{"formula": "LaAu2Ge2", "sg": "I4/mmm, no. 139", "xc": "vdW-DF3-opt2", "enthalpy of formation [eV per atom]": -0.62}
{"formula": "BaHgSe2", "sg": "Pmc2_1, no. 26", "xc": "HSEsol", "enthalpy of formation [eV per atom]": -1.35}
{"formula": "CeCoIn5", "sg": "P4/mmm, no. 123", "xc": "rev-vdW-DF2", "enthalpy of formation [eV per atom]": -0.26}
{"formula": "AgTe", "sg": "Pnma", "xc": "AM05", "enthalpy of formation [eV per atom]": -0.02}
{"formula": "Th3N4", "sg": "R-3m", "xc": "MS2", "enthalpy of formation [eV per atom]": -1.61, "experiment": "formation enthalpy -1315 kJ/mol, or -1.947 eV/atom (298.15 K, National Bureau of Standards evaluation of thermochemical measurements)"}
{"formula": "TiMn2 Laves phase", "xc": "LAK", "enthalpy of formation [eV per atom]": -0.04, "experiment": "formation enthalpy -86.75 kJ/mol (298 K, drop calorimetry)"}
{"formula": "HgTe", "sg": "F-43m, no. 216", "xc": "PBEsol", "enthalpy of formation [eV per atom]": -0.14, "experiment": "formation enthalpy -0.176 eV/atom (298 K)"}
{"formula": "orthorhombic CaCl2", "sg": "Pnnm", "xc": "HSEsol", "enthalpy of formation [eV per atom]": -2.60, "experiment": "formation enthalpy -795.8 kJ/mol"}
{"formula": "HoPt3", "sg": "Pm-3m", "xc": "PBE", "enthalpy of formation [eV per atom]": -1.03}
{"formula": "strontiofluorite (SrF2)", "xc": "RPBE", "enthalpy of formation [eV per atom]": -3.81, "experiment": "formation enthalpy -289 kcal/mol (298 K)"}
{"formula": "zircon-type LuVO4", "xc": "r2SCAN", "enthalpy of formation [eV per atom]": -3.25}
{"formula": "Heusler Rh2MnSn", "sg": "Fm-3m", "xc": "vdW-DF-cx", "enthalpy of formation [eV per atom]": -0.42}
{"formula": "AuTeI", "sg": "P2_1/c, no. 14", "xc": "rev-vdW-DF2", "enthalpy of formation [eV per atom]": -0.09}
{"formula": "NbFeSb", "sg": "F-43m", "xc": "revPBE", "enthalpy of formation [eV per atom]": -0.32}
{"formula": "GdIn3", "sg": "Pm-3m, no. 221", "xc": "HSE06", "enthalpy of formation [eV per atom]": -0.50}
{"formula": "CsCl-type LaAg", "xc": "PET-MAD (a learned potential that was trained on r2SCAN), at its own relaxed structure and not DFT's", "enthalpy of formation [eV per atom]": -0.26}
{"formula": "SrHI3O9", "sg": "P2_1/c, no. 14", "xc": "BLYP", "remark": "it relaxed far from the starting structure", "enthalpy of formation [eV per atom]": -0.78}
{"formula": "Cu2SnS3", "sg": "Cc, no. 9", "xc": "r2SCAN", "enthalpy of formation [eV per atom]": -0.42, "experiment": "formation enthalpy -264 kJ/mol (from its formation enthalpy from sulphides)"}
{"formula": "hexagonal TaSi2", "xc": "r2SCAN+D3", "enthalpy of formation [eV per atom]": -0.52, "experiment": "formation enthalpy -28.5 kcal/mol (hexagonal, 298 K)"}
{"formula": "LaCuOSe", "sg": "P4/nmm, no. 129", "xc": "revPBE", "enthalpy of formation [eV per atom]": -1.92}
{"formula": "LuCo3", "sg": "R-3m", "xc": "PBEsol", "enthalpy of formation [eV per atom]": -0.22}
{"formula": "zircon-type LuPO4", "xc": "r2SCAN", "enthalpy of formation [eV per atom]": -3.26, "experiment": "formation enthalpy -1956 kJ/mol (powder, 298.15 K, oxide-melt solution calorimetry)"}
{"formula": "CsCl-type HoRh", "xc": "B3LYP", "enthalpy of formation [eV per atom]": -1.20, "experiment": "formation enthalpy -174 kJ/mol, or -0.904 eV/atom (298 K, high temperature calorimetry)"}
{"formula": "Heusler Ru2HfSn", "sg": "Fm-3m", "xc": "HSE06", "enthalpy of formation [eV per atom]": -0.88}
{"formula": "hexagonal CrSi2", "xc": "r2SCAN", "enthalpy of formation [eV per atom]": -0.24, "experiment": "formation enthalpy -23 kcal/mol, or -0.332 eV/atom (298 K)"}
{"formula": "TlCuSe2", "sg": "I-42d, no. 122", "xc": "SCAN", "enthalpy of formation [eV per atom]": -0.23, "experiment": "formation enthalpy -97.91 kJ/mol (298 K, EMF)"}
{"formula": "Pb4Ga4GeS12", "sg": "P-42_1c, no. 114", "xc": "r2SCAN+rVV10, corrected for spin-orbit coupling", "enthalpy of formation [eV per atom]": -0.69}
{"formula": "benitoite (BaTiSi3O9)", "xc": "revPBE", "enthalpy of formation [eV per atom]": -2.79}
{"formula": "Cs2MgGe3Se8", "sg": "P2_12_12_1, no. 19", "xc": "LDA", "enthalpy of formation [eV per atom]": -0.70}
{"formula": "Na2B8O13", "sg": "P2_1/c, no. 14", "xc": "PBE", "enthalpy of formation [eV per atom]": -2.40, "experiment": "formation enthalpy -5902.8 kJ/mol (298 K)"}
{"formula": "ScCl3", "sg": "R-3, no. 148", "xc": "rVV10", "enthalpy of formation [eV per atom]": -2.34, "experiment": "formation enthalpy -925.1 kJ/mol (298 K)"}
{"formula": "ErPdSb", "sg": "F-43m", "xc": "vdW-DF2", "enthalpy of formation [eV per atom]": -0.99}